{"compound": "monoclinic AgMgHBr2", "space_group": "P2/m", "system": "lattice fixed to that of NaMgHBr2", "method": "PBEsol", "computed band gap [eV]": 1.68}
{"compound": "Tl3AsS3", "space_group": "R3m", "system": "+2.25% shear strain between [0001] and [11-20]", "method": "GW (G0W0 from PBE)", "computed smallest direct gap [eV]": 1.284}
{"compound": "monoclinic Cs2SiSe4", "space_group": "C2/m", "method": "r2SCAN+D4", "computed band gap [eV]": 2.24}
{"compound": "LaFePtGe2", "space_group": "I-4m2", "system": "-1.5% biaxial strain in the (001) plane", "method": "PBE", "net moment [μB/atom]": 0.48}
{"compound": "MgO", "system": "two-dimensional (2D) nanosheet", "method": "LDA", "computed band gap [eV]": 3.83}
{"compound": "tetragonal PbHg3SeTe3", "space_group": "P4/mmm", "system": "4.5 GPa", "method": "optB86b-vdW", "computed band gap [eV]": 0.00}
{"compound": "tetragonal Fe2Co3Ag3", "space_group": "P4mm", "method": "PBEsol", "remark": "doubtful", "spin polarisation near the Fermi level [%]": -50.85}
{"compound": "orthorhombic TaTiW2", "space_group": "Pmmm", "method": "vdW-DF", "energy of formation [eV/atom]": -0.02}
{"compound": "cubic FeSi", "space_group": "P2_13", "system": "lattice fixed to that of OsSi", "experiment": "unstrained FeSi (P213): bulk modulus = 168.9 GPa (ultrasonic interferometry with synchrotron X-rays)", "method": "PBEsol", "bulk modulus [GPa]": 49}
{"compound": "Li2AuSn", "space_group": "F-43m", "system": "on the lattice of Li2AuGe", "method": "PBEsol", "density of states within about 0.2 eV of the Fermi level [states/eV per atom]": 0.220, "mean Fermi velocity [10⁵ m/s]": 11.42, "shear modulus (Hill average) [GPa]": 34.85, "Young's modulus (Hill average) [GPa]": 95.73, "elastic constant C11 [GPa]": 142.7, "elastic constant C12 [GPa]": 117.7}
{"compound": "orthorhombic TiWSi4", "space_group": "F222", "method": "PET-OMAD-S (machine-learned potential)", "volume [Å³/atom]": 13.5}
{"compound": "InAl6P2Sb5", "space_group": "R3m", "method": "LDA", "computed band gap [eV]": 0.00}
{"compound": "2H-SnS2", "space_group": "P-3m1", "system": "under biaxial strain of -1.6% in the (0001) plane", "method": "PBE+D3(BJ)", "strain normal to the (0001) plane [%]": 1.329}
{"compound": "1T-SnSSe", "method": "PBE+D3(BJ)", "elastic constant C33 [GPa]": 31.10, "elastic constant C44 [GPa]": 10.88}
{"compound": "orthorhombic Pb2LaNbO6", "space_group": "Pmm2", "system": "uniaxially strained by -3% along [001]", "method": "MACE-MPA-0 (machine-learned potential)", "energy relative to the unstrained cell [meV/atom]": 1.468, "uniaxial stress, positive in tension [GPa]": -0.837}
{"compound": "Co4BC", "space_group": "I422", "method": "WC", "net moment [μB/atom]": 0.58}
{"compound": "rock-salt CdS", "space_group": "Fm-3m", "system": "started as Pmmn", "experiment": "CdS (F-43m): volume = 24.81 Å³/atom (diffraction)", "method": "PBE+D3(BJ)", "volume [Å³/atom]": 19.9}
{"compound": "tetragonal CsAgF2", "space_group": "P4/mmm", "method": "PET-MAD-S 1.6 (machine-learned potential)", "volume [Å³/atom]": 21.2}
{"compound": "alpha-quartz GeO2", "space_group": "P3121", "system": "-0.75% uniaxial strain along [11-20]", "experiment": "unstrained GeO2 (hexagonal, quartz type, P3121): band gap = 6.6 eV", "method": "HSE06", "computed band gap [eV]": 5.09}
{"compound": "monoclinic MnFe4Pt2Ni3", "space_group": "Pm", "method": "PBE", "lattice constant a [Å]": 6.357, "lattice constant b [Å]": 2.666, "lattice constant c [Å]": 7.719, "density [g/cm³]": 11.09, "mean distance to the nearest neighbour [Å]": 2.526, "β of the conventional cell [°]": 104.8}
{"compound": "orthorhombic MgPb2S2Se", "space_group": "Imm2", "system": "under biaxial strain of +0.5% in the (100) plane", "method": "PBE", "remark": "doubtful", "hole mass (harmonic mean over directions) [m_e]": 0.345}
{"compound": "rhombohedral InAlO3", "space_group": "R32", "method": "PBE", "remark": "doubtful", "hole mass (harmonic mean over directions) [m_e]": 1.736}
{"compound": "tetragonal TiTaCo6", "space_group": "P4/mmm", "method": "MACE-MPA-0 (machine-learned potential)", "elastic constant C44 [GPa]": 142.8}
{"compound": "monoclinic Cd4Se3Te", "space_group": "Cm", "method": "HSE06@PBE", "computed smallest direct gap [eV]": 1.046}